We ran DFT-PBEsol on Ge substituting for Sn in Mg2SnSiN4 (I-4) (1 in 4) and found that its lattice constant a is 4.700 Å, its cell length c is 8.642 Å, its average distance from the dopant site to its 4 nearest neighbors is 1.883 Å and its volume change per atom is -2.209 %.
We ran DFT-PBEsol on InGaAs2 (P3m1) and found that its lattice constant a is 4.147 Å and its cell length c is 6.851 Å.
When antimony at the hafnium position ($\mathrm{Sb_{Hf}}$) in HfSnO$_4$ (Cmmm) (on 1 of 4 sublattice sites) is calculated with DFT-PBE, the lattice constant a is 6.869 Å, the lattice parameter b is 6.900 Å, the cell length c is 3.247 Å, the average distance from the dopant site to its 6 nearest neighbors is 2.122 Å and the volume change per atom is 1.120 %.
When germanium at the phosphorus position ($\mathrm{Ge_{P}}$) in In$_4$PAs$_2$Sb (P3m1) (on 1 of 4 sublattice sites) is calculated with DFT-r2SCAN, the lattice constant a is 4.342 Å, the cell length c is 14.46 Å, the average distance from the dopant site to its 4 nearest neighbors is 2.603 Å and the volume change per atom is 0.247 %.
When NbMoSe$_2$S$_2$ (P3m1) is calculated with PBE+D3(BJ), the lattice constant a is 3.286 Å and the cell length c is 12.30 Å.
We ran DFT-PBE on FePd (R-3m) and found that its lattice constant a is 2.715 Å, its cell length c is 13.06 Å, its density ρ is 9.696 g/cm³, its mean NN distance is 2.682 Å and its shortest interatomic distance is 2.682 Å.
When iodine at the tellurium position ($\mathrm{I_{Te}}$) (next to 3 Sc and 3 Sn) in ScSnSbTe$_4$ (R3m) (on 1 of 16 sublattice sites) is calculated with rev-vdW-DF2, the lattice constant a is 4.268 Å, the cell length c is 42.16 Å, the average distance from the dopant site to its 6 nearest neighbors is 3.268 Å and the volume change per atom is 0.758 %.
When a two-dimensional crystal of ScSb$_3$Se$_2$Te$_4$ is calculated with DFT-PBE, the lattice constant a is 4.162 Å, the lattice parameter b is 7.350 Å and the thickness t measured between outermost atomic centres is 7.093 Å.
When WMo$_2$S$_3$Se$_3$ (Cm) is calculated with PBE+D3(BJ), the lattice constant a is 12.60 Å, the lattice parameter b is 3.222 Å and the cell length c is 9.705 Å.
When GaAlNAs (P3m1) is calculated with DFT-PBE, the lattice constant a is 3.621 Å and the cell length c is 6.030 Å.
As measured, TaSe2 (P63/mmc) has a = 3.43, c = 12.71 Å (diffraction). We ran PBE+D3(BJ) on TaSe2 (P63/mmc) and found that its lattice constant a is 3.425 Å and its cell length c is 12.70 Å.
When gallium on a lattice site ($\mathrm{Ga_{In}}$) in In (Fm-3m) (on 1 of 27 sublattice sites) is calculated with DFT (LDA), the lattice constant a is 4.600 Å, the average distance from the dopant site to its 12 nearest neighbors is 3.209 Å and the volume change per atom is -1.018 %.